DFT results

1. Ta3VSe10 (#38), at 1.5 gigapascals: r²SCAN volume per atom 30.6 A^3/atom
2. cubic perovskite lanthanum aluminate: MACE-MPA-0 (machine-learned potential) volume per atom 11.1 A^3/atom [observed: volume 11.08 Å³/atom (diffraction)]
3. La2ScAlO6 (P4/mcc): SevenNet-l3i5 (machine-learned potential) volume per atom 12.3 A^3/atom
4. CoBC (#187), at 6 gigapascals: PBEsol volume per atom 7.4 A^3/atom
5. CdZnSeTe (P3m1): PBEsol volume per atom 28.1 A^3/atom
6. TiWC (#156), at 10 gigapascals: PBEsol volume per atom 11.9 A^3/atom
7. ordered In0.75Al0.25P0.5Sb0.5 (#160): SevenNet-l3i5 (machine-learned potential) volume per atom 29.6 A^3/atom
8. Ba3HfTi2O9 (Amm2): TPSS volume per atom 13.6 A^3/atom
9. ordered AgCoAl0.5Ga0.5O3 (#25): CHGNet 0.3.0 (machine-learned potential) (remark: not the ground state; doubtful: it relaxed to a cell whose proportions differ from the given one's by over 8%) volume per atom 12.1 A^3/atom
10. B1 zirconium nitride, biaxially strained by +2.4% in the (001) plane: PBEsol volume per atom 12.3 A^3/atom [observed: unstrained ZrN (Fm-3m): volume 11.99 Å³/atom (diffraction)]
11. molybdenum mononitride (#194): PBEsol volume per atom 9.9 A^3/atom [observed: MoN (P63mc): volume 10.01 Å³/atom (diffraction)]
12. In2NAs (#160), biaxially strained by -2% in the (0001) plane: r²SCAN volume per atom 20.9 A^3/atom
13. Nb2S3Se (P-3m1), P-3m1 order with 20% unlike pairs: GFN1-xTB (tight binding) volume per atom 16.5 A^3/atom
14. AgInSSe (#160): PBEsol volume per atom 20.4 A^3/atom
15. KLaTi2O6 (#123): LDA volume per atom 11.5 A^3/atom
16. Al3P3N8 (P-6), at 15 GPa: LDA volume per atom 9.9 A^3/atom
17. fresnoite-type Na2VP2O8: PBE+U volume per atom 13.5 A^3/atom [observed: Na2VP2O8 (P21/c): volume 12.26 Å³/atom (diffraction)]
18. Fe5Mn3 (#229): PBE volume per atom 11.3 A^3/atom
19. TaNbN2 (C2), -3.6% uniaxial strain along [100]: revTPSS volume per atom 10.7 A^3/atom
20. HfPtSe3Te (#156), biaxially strained by -2% in the (0001) plane: optB88-vdW volume per atom 25.3 A^3/atom
21. TaNbO5 (#31): MACE-MPA-0 (machine-learned potential) volume per atom 14.4 A^3/atom
22. Ni3Sn-type La3Al (P63/mmc): PBE volume per atom 30.9 A^3/atom
23. TaW3Si8 (Pmmm), +2% biaxial strain in the (001) plane: PBEsol volume per atom 14.1 A^3/atom
24. Ag3Al3AuSb (#25): PBEsol volume per atom 18.2 A^3/atom
25. GaAlS3 (#31): MACE-MPA-0+D3(BJ) (machine-learned potential) volume per atom 22.6 A^3/atom
26. silica (#70): non-SCC DFTB (tight binding) volume per atom 13.1 A^3/atom [observed: SiO2 (P3121): volume 12.58 Å³/atom (diffraction)]
27. Pb4Zr2Sb2O13 (#44), -2.4% uniaxial deformation along [100]: PET-OMat-S (machine-learned potential) volume per atom 14.8 A^3/atom
28. KLaIrO4 (#107): PBE volume per atom 14.1 A^3/atom
29. Ge2Sb2SeTe4 (Cm), -0.8% biaxial strain in the (001) plane: MACE-MPA-0 (machine-learned potential) volume per atom 31.1 A^3/atom
30. ordered Ge0.125Si0.875 (#6): PET-OMat-S (machine-learned potential) volume per atom 20.8 A^3/atom
31. calcium orthostannate (#55): PET-MAD-S 1.6+D3(BJ) (machine-learned potential) volume per atom 12.9 A^3/atom [observed: volume 13.02 Å³/atom (diffraction)]
32. Ruddlesden–Popper KLaTiO4, at 7.5 gigapascals: PBEsol volume per atom 13.1 A^3/atom [observed: KLaTiO4 (P4/nmm) at ambient pressure: volume 14.20 Å³/atom (298 K, diffraction)]